Simulation summary

matlockite (PbClF) by DFT-r2SCAN -> density 7.09 g/cm³, energy above competing phases -42 meV/atom, cohesive energy 3.70 eV/atom [observed: density = 7.129 g/cm³ (matlockite)]
La3PbN (Pm-3m) by DFT-PBEsol -> volume 26 Å³ per atom
ZnV2O6 (Pbcn) by DFT-HSE06 -> calculated least direct gap 3.55 eV [observed: ZnV2O6 (C2/m): smallest direct gap = 2.6 eV (powder, diffuse reflectance)]
Cd3(BO3)As (P6_3/mmc) by DFT-HSE06 -> calculated band gap 0.0 eV
Li4BaCd (Cmcm) by DFT-r2SCAN -> density 2.81 g/cm³, energy above competing phases 19 meV/atom, cohesive energy 1.68 eV/atom, states at Fermi level 0.64 per eV per atom
Nb2RuB2 (P4/mbm) by DFT-r2SCAN -> volume 12 Å³ per atom
PtSc6Cl10 (P-1) by r²SCAN+rVV10 with independent particles and HSE06's gap -> electronic permittivity by independent particles 7.09, spread of the onset of absorption between polarisations 0.16 eV, limiting solar efficiency of a film 30 nm thick 19.8 %, absorption coefficient at 589 nm 16.72 per μm
Mo2FeB2 (P4/mbm) by DFT-r2SCAN -> energy of formation -0.5 eV per atom
TcAs (P2_13) by DFT-r2SCAN -> energy of formation -0.2 eV per atom
CsBa2Au3 (P-3m1) by DFT-PBE -> density 8.04 g/cm³, energy above competing phases 81 meV/atom, cohesive energy 2.82 eV/atom, states at Fermi level 0.66 per eV per atom
Y2NI2 (P-3m1) by r²SCAN+rVV10 -> volume 25 Å³ per atom
K3GeF7 (P4/mbm) by DFT-HSE06 -> calculated least direct gap 7.20 eV
Mg2NiZn3 (P6_3/mmc) by DFT-r2SCAN -> energy of formation -0.2 eV per atom
PbF2 (P-3m1) by r²SCAN+rVV10 -> net moment 0.0 μB per atom
MoSn5Se2 (P-3m1) by r²SCAN+rVV10 -> volume 25 Å³ per atom
Y2PI2 (P-3m1) by rev-vdW-DF2 -> volume 30 Å³ per atom
AgAlP2S6 (C2) by rev-vdW-DF2 -> volume 20 Å³ per atom
half-Heusler MgPdSb by DFT-r2SCAN -> least plasma energy over polarisations 6.27 eV, share of sunlight that a flat surface absorbs 36 %, plasmonic quality −ε1/ε2 at 633 nm 1.86, reflectance at 633 nm 65 %, transmittance of daylight through a film 10 nm thick 86 %
KCaRhH6 (F-43m) by DFT-HSE06 -> calculated least direct gap 4.46 eV
La2MgO4 (P4_2/ncm) by DFT-HSE06 -> calculated least direct gap 4.63 eV
CaB6 (Pm-3m) by DFT-r2SCAN -> density 2.46 g/cm³, energy above competing phases -144 meV/atom, cohesive energy 6.08 eV/atom, states at Fermi level 0.01 per eV per atom [observed: density = 2.49 g/cm³ (cubic)]
LaGaO3 (P4/mbm) by DFT-HSE06 -> calculated least direct gap 4.99 eV [observed: LaGaO3 (orthorhombic perovskite, Pnma): band gap = 4.4 eV]
Sr2BiSbO6 (P2_1/c) by DFT-r2SCAN (remark: without LO-TO splitting) -> top optical phonon 668 cm⁻¹
RbNaSO4 (I-4) by r²SCAN+rVV10 -> volume 17 Å³ per atom